Computed values

| crystal | space group | system | theory | result | lab value |
|---|---|---|---|---|---|
| HCl | P-6c2 | - | r²SCAN+D4 | volume 20 Å3/atom | HCl (Cmc21): volume = 19.77 Å³/atom (diffraction) |
| tarapacaite (potassium chromate) | - | - | r²SCAN+rVV10 | total (electronic + ionic) dielectric constant 6 | static permittivity = 7.3 (293 K) |
| Be(N3)Br | P2/c, no. 13 | - | DFT-r2SCAN | optical dielectric constant 3.08 | - |
| K4AgGaS4 | I222, no. 23 | temperature: 200 | Boltzmann equation in PET-MAD, on a structure that the potential relaxed and DFT didn't | Tr(κL)/3 at 200 K (BTE, ML interatomic potential) 0.69 W m-1 K-1; lattice thermal conductivity (LTC) along the highest-LTC direction, MLFF-based BTE, 200 K 0.76 W m-1 K-1; lowest directional lattice thermal conductivity at 200 K from the Boltzmann transport equation with a machine-learning interatomic potential 0.56 W m-1 K-1; κL,max/κL,min at 200 K (MLIP, BTE) 1.36; direction-averaged LTC in the isotopically pure limit at 200 K (MLP-based phonon BTE) 0.69 W m-1 K-1; phonon ⟨Γ/ω⟩ at 200 K (MLIP, BTE) 6.2 % | - |
| LiDyTi2O6 | R3, no. 146 | - | DFT-r2SCAN | optical dielectric constant 5.22; lowest zone-centre optical mode frequency 156 cm⁻¹; highest Γ-point phonon frequency including LO–TO splitting 820 cm⁻¹; average frequency of the IR-active modes 212 cm⁻¹ | - |
| NaLiV2O6 | C2/c, no. 15 | - | DFT-r2SCAN | mass density 3.03 g/cc; energy relative to the most stable decomposition products 6 meV/atom; cohesive energy 5.42 eV atom⁻¹ | - |
| cubic bismuth dioxide | - | - | r²SCAN, from the Fermi surface | mean intraband plasma frequency 3.49 eV | - |
| SrGa4As4 | P-3m1, no. 164 | - | DFT-HSE06 | E_f -0.6 eV atom⁻¹ | - |
| YBr3(ClO2)2 | C2/m, no. 12 | - | derived from perturbation theory for the dielectric response (r²SCAN) | in-plane birefringence 0.408 | - |
| Mo2Sb3BO12 | C2/c, no. 15 | - | DFT-r2SCAN | magnetic moment per atom 0.0 μB per atom | - |
| GaTeCl | P3m1, no. 156 | - | HSE06+D3 | E_f -0.8 eV atom⁻¹ | - |
| Ti2TcB2 | Cmmm, no. 65 | - | DFT-r2SCAN | magnetic moment per atom 0.0 μB per atom | - |
| Na3TaO4 | P2/c | - | DFT-r2SCAN | pressure coefficient of the highest zone-center phonon frequency 3.47 cm⁻¹ per GPa; mode Grüneisen parameter γi for the highest zone-centre optical mode 0.36; pressure-induced shift rate of the highest-frequency Raman peak 3.47 cm⁻¹ per GPa; lowest mode Grüneisen parameter among Γ-point phonons above 50 cm⁻¹ 0.36; bulk modulus under hydrostatic pressure 79 GPa; highest Γ-point phonon frequency without LO–TO splitting 750 cm⁻¹ | - |
| CsCl-type ScRu | - | - | DFT-r2SCAN | current spin polarization P (majority minus minority) 0.0 %; lowest intraband plasma frequency over all polarization directions 7.64 eV; intraband plasma frequency maximised over crystal directions 7.64 eV; electron mean free path–resistivity product λρ_0 6.5 10⁻¹⁶ Ω m²; product of bulk resistivity and mean free path along the most favourable axis 6.5 10⁻¹⁶ Ω m²; resistivity × electron MFP, worst axis 6.5 10⁻¹⁶ Ω m² | - |
| silver chromium disulfide (AgCrS2) | R3m, no. 160 | - | DFT-r2SCAN | magnetic moment per atom 0.0 μB per atom | - |
| (Br2)(ICl)2 | P-1, no. 2 | - | HSE06+D3 | volume 34 Å3/atom | - |